DFT results

As measured, MnCo2Si (Fm-3m) has a volume of 11.09 Å³/atom (diffraction). Within r2SCAN meta-GGA, Heusler MnCo₂Si is found to have a volume of 11 Å³ per atom.

ScInS2 [R-3m] was studied in r²SCAN+rVV10, where its volume equals 22 Å³ per atom.